Crystal, Space group, Case, Theory, Result, expt.
perovskite samarium orthochromite, -, -, r²SCAN+U, average volume per atom 11.3 Å³ per atom, SmCrO3 (Pm-3m): volume = 11.50 Å³/atom (diffraction)
TaTi4N5, I4/m, -, r2SCAN, bulk modulus B 307 GPa, -
Fe2CoGa, F-43m, transition: Curie, r²SCAN linear response, MFA Curie temperature from linear-response J_ij 1684 K; paramagnetic Curie temperature θ_p from linear-response theory 1486 K; magnon bandwidth from linear-response theory 910 meV; D_sw (linear response) 514 meV Å², -
NiSbSe, P213, -, "r²SCAN, intrinsic part, bands filled at 300 K", SHC for spin along the spin-current direction (r2SCAN) 93 ħ/e S/cm; spin Hall conductivity (r2SCAN) 286 ħ/e S/cm, -
CrFe3Zn2O8, R-3m, -, "r²SCAN+U, with HSE06's ε∞", top of the phonon spectrum at Γ with the LO–TO correction applied 670 1/cm, -
Sc2Ti2O7, P-1, -, r²SCANh, magnetic moment per atom 0.00 μB per atom, -
MgCu2GeSe4, I-42m, -, Boltzmann equation in r²SCAN+rVV10, "ratio of coherence conductivity κ_c to total lattice thermal conductivity κ_L at room temperature (BTE with the r2SCAN functional) 2.00 %; κ_ph anisotropy ratio (max/min, 300 K, r2SCAN-BTE) 1.16; smallest eigenvalue of the κ_L tensor at room temperature (r2SCAN-BTE) 4.38 W m⁻¹ K⁻¹; mean ratio of phonon line width to phonon frequency at room temperature (DFT-BTE, r2SCAN) 2.30 %; direction-averaged lattice contribution to the thermal conductivity at room temperature from Boltzmann transport theory at the r2SCAN level 4.84 W m⁻¹ K⁻¹", -
Cu2SrGeSe4, Ama2, -, phonons at Γ and the response to a field (r²SCAN), total (electronic + ionic) dielectric constant passed to AMSET 12.2; effective polar optical phonon energy 20 meV, -
hexagonal niobium disilicide, -, -, anisotropic Eliashberg theory in r²SCAN, "superconducting transition temperature from anisotropic Eliashberg theory in r2SCAN, including any correction for spin-orbit coupling 0.2 K", -
ZrGeO3, R-3, -, "AMSET without the carriers' screening of phonons (r²SCAN's bands fitted to HSE06's, with spin-orbit coupling)", "μ_p at 900 K from AMSET 4 cm²/Vs; AMSET power factor S²σ at optimal hole doping at 900 K 2.2 μW/(cm K²); AMSET-predicted Seebeck coefficient α at n_h = 10¹⁹ cm⁻³ and T = 900 K 375 μV K⁻¹; ZT_max (p-type, T = 900 K, κ_ph assumed) 0.18; AMSET-calculated p-type mobility at 900 K along the axis with the second-highest mobility 5 cm²/Vs; 1/τ_POP (holes, pure crystal, 900 K) 490.0 per ps", -
V2CoSrBa2F14, C2/c, -, r²SCAN+U, "thermal-conductivity-weighted median phonon mean free path Λ_50 at room temperature (Boltzmann transport, r2SCAN with Hubbard U) 7.3 nm; r2SCAN+U BTE 4ph share of heat-carrying phonon scattering at room temperature 14.9 %", -
SrRhAl4, Pmma, -, r2SCAN, E_f -0.60 eV atom⁻¹, -